With DFT-r2SCAN, we obtain for trigonal Re2LiCsO8 (P-3m1) a computed band gap of 4.73 eV. Calculations on tetragonal Ga2Ru (I4/mmm) with r2SCAN+rVV10 yield a computed band gap of 0.00 eV. As measured, Ga2Ru (Fddd) has an optical gap of 0.85 eV (300 K, direct). With DFT-PBEsol, we obtain for trigonal ScI2 (P-3m1) a computed band gap of 0.00 eV. Calculations on rhombohedral Bi2BaNa4 (R-3m) with DFT-HSE06 yield a computed band gap of 0.61 eV. With DFT-HSE06, we obtain for monoclinic Ti2DyNaO6 (P21/m) (remark: 4f levels left out) a computed band gap of 4.11 eV. With DFT-HSE06, we obtain for orthorhombic SnClF (Pnma) a computed band gap of 4.18 eV. With DFT-r2SCAN, we obtain for Cu2Sb (P4/nmm) a computed band gap of 0.00 eV. In the lab, it shows a band gap of 0 eV (a metal, no gap). Calculations on trigonal As2O3Te2Cl8 (P-3) with r2SCAN+rVV10 yield a computed band gap of 2.84 eV. Calculations on anti-Ruddlesden-Popper Ca4Sb2O with DFT-HSE06 yield a computed band gap of 1.54 eV. Calculations on BaTeO3 (R3m) with DD-r2SCANH with spin-orbit coupling yield a computed band gap of 2.77 eV. When BaTeO3 (P21/m) is measured, the optical gap is 3.8 eV (from a Tauc plot for direct transitions, at an unstated temperature, by diffuse reflectance, on a powder). Calculations on cubic SnHfOs2 (Fm-3m) with DFT-PBE yield a computed band gap of 0.27 eV. With GW (G0W0@r2SCAN), we obtain for LiNbO3-type TiZnO3 (start: r²SCAN) a computed band gap of 4.88 eV. Experimentally, TiZnO3 (R-3) has a band gap of 3.1 eV. Calculations on trigonal Yb2O2CN2 (P-3m1) with DFT-r2SCAN yield a computed band gap of 0.40 eV. With DFT-HSE06, we obtain for hexagonal ordered WSe1.5S0.5 (P-6m2) a computed band gap of 1.00 eV. With GW (G0W0@r2SCAN), we obtain for trigonal Mg2CaP2 (P-3m1) (start: r²SCAN) a computed band gap of 2.62 eV. With r2SCAN+rVV10, we obtain for RbKSe (P4/nmm) a computed band gap of 2.38 eV. With DFT-r2SCAN, we obtain for ZrSi2-type HfSi2 a computed band gap of 0.00 eV. In experiments on it, the band gap is 0 eV (metallic, no gap). Calculations on Ba3P4 (Fdd2) with r2SCAN+rVV10 yield a computed band gap of 0.65 eV. With DD-r2SCANH with spin-orbit coupling, we obtain for trigonal CdSrAsH (P3m1) a computed band gap of 2.00 eV. With DFT-HSE06, we obtain for trigonal Cd2SrP2 (P-3m1) a computed band gap of 1.54 eV. Experimentally, it has a band gap of 1.29 eV (a direct gap, at 298 K, by photoluminescence, on a powder). With r2SCAN+rVV10, we obtain for tetragonal Bi2Sr4O (I4mm) a computed band gap of 1.24 eV. With r2SCAN+rVV10, we obtain for tetragonal HfBa2CsS4Cl (I4/mcm) a computed band gap of 2.69 eV. With DFT-HSE06, we obtain for Li2ZnO2 (P-4m2) a computed band gap of 4.44 eV. Calculations on orthorhombic PdCaSi3 (Cmm2) with DFT-r2SCAN yield a computed band gap of 0.00 eV.